Calculated properties

Q: What does r2SCAN give for MgP2O6 in C2?
A: The E_form is -2.5 eV atom⁻¹.

Task: estimate the r2SCAN result for Cs5Pb6O9 in C2/m.
Answer: calculated electronic band gap 0.0 eV

Q: What does r2SCAN give for ScPtGa2 in Cmcm?
A: The magnetic moment is 0.0 μ_B/atom.

Q: What does r2SCAN+U give for Na4CuNi3O8 in C2/m?
A: The E_form is -1.3 eV atom⁻¹.

Task: estimate the r2SCAN result for Hf5TaSn2B in Amm2.
Answer: calculated electronic band gap 0.0 eV

Q: What does r2SCAN give for LiAlO2 in P63mc?
A: The mean atomic volume is 8 A^3/atom.
In the lab, LiAlO2 (P41212) shows a volume of 10.52 Å³/atom (diffraction).

Q: What does r2SCAN give for MoF3 in R-3c?
A: The calculated electronic band gap is 2.6 eV.

Q: What does r2SCAN+rVV10 give for LaCdS2I in R-3m?
A: The mean atomic volume is 32 A^3/atom.

Task: estimate the r2SCAN result for MnZnSn in P4/nmm.
Answer: calculated electronic band gap 0.0 eV

Task: estimate the HSE06 result for Rb2SiTe3 in C2/m.
Answer: calculated electronic band gap 1.6 eV

Task: estimate the r2SCAN+rVV10 result for Rb2Pb2O3 in R-3m.
Answer: density 6.31 g/cc, formation energy ΔEcp relative to the most competing phases 31 meV per atom and cohesive energy 3.74 eV atom⁻¹

Task: estimate the r2SCAN+rVV10 result for BaPt4Zn4 in I4/m (treated as non-magnetic).
Answer: density 11.40 g/cc, cohesive energy 4.26 eV atom⁻¹ and N(EF) 0.31 per eV per atom

Task: estimate the r2SCAN result for Fe3GaGe2 in P6/mmm.
Answer: magnetic moment 0.0 μ_B/atom

Task: estimate the r2SCAN result for BaNiF4 in Cmc21.
Answer: E_form -3.2 eV atom⁻¹

Q: What does G0W0 from r2SCAN give for KMgBr3 in Pm?
A: The calculated direct–fundamental quasiparticle gap difference (G₀W₀, electron–hole interaction neglected) is 0.05 eV.

Task: estimate the r2SCAN result for Sc5Cl8 in C2/m.
Answer: density 2.64 g/cc, cohesive energy 4.41 eV atom⁻¹ and N(EF) 0.23 per eV per atom

Task: estimate the r2SCAN linear response, Monte Carlo result for ZnVBrCl3 in Pmc21.
Answer: Néel temperature from linear-response theory 243 K

Q: What does r2SCAN give for ThMgSn in I4/mmm?
A: The mean atomic volume is 27 A^3/atom.

Q: What does r2SCAN+U give for Mg4VO5 in I4/m?
A: The mean atomic volume is 9 A^3/atom.

Task: estimate the r2SCAN+rVV10 result for Cd3P2 in Pn-3m.
Answer: E_form 0.1 eV atom⁻¹
Experiment gives Cd3P2 (P42/nmc) a formation enthalpy of -100.9 kJ/mol, or -0.20909 eV/atom (298 K).

Q: What does r2SCAN give for NaPb2IO6 in P21/c?
A: The compression modulus is 65 GPa.

Task: estimate the a fit to the RPA's screening (on r2SCAN's bands) result for wurtz-stannite AgCd2GaS4.
Answer: inverse screening radius 1.24 Å⁻¹

Task: estimate the r2SCAN result for Be2AlB2 in Pmma.
Answer: mean atomic volume 8 A^3/atom

Task: estimate the r2SCAN result for CsBH4S4 in Cc.
Answer: mean atomic volume 23 A^3/atom

Task: estimate the r2SCAN result for CoNiAlSi2 in P3m1.
Answer: compression modulus 183 GPa

Q: What does r2SCAN give for TiAuIn in Cmcm?
A: The mean atomic volume is 19 A^3/atom.

Q: What does r2SCAN+U give for BaMnCl5 in P4/mmm?
A: The magnetic moment is 0.6 μ_B/atom.

Q: What does r2SCAN+rVV10 give for Cu4TiS4 in R3m (treated as non-magnetic)?
A: The E_form is -0.7 eV atom⁻¹.

Task: estimate the r2SCAN result for LaMnCuGe2 in P4/nmm.
Answer: magnetic moment 0.0 μ_B/atom

Q: What does r2SCAN+rVV10 give for CsK2Bi in Fm-3m?
A: The compression modulus is 14 GPa.

Q: What does r2SCAN+rVV10 give for CsHg2 in Imma?
A: The density is 8.23 g/cc, the formation energy ΔEcp relative to the most competing phases is -31 meV per atom, the cohesive energy is 1.04 eV atom⁻¹ and the N(EF) is 0.62 per eV per atom.

Q: What does LDA against the same mixture give for CrOCl in Pmmn (compare: mixture)?
A: The energy above the competing phase assemblage in the local-density approximation is 71 meV per atom.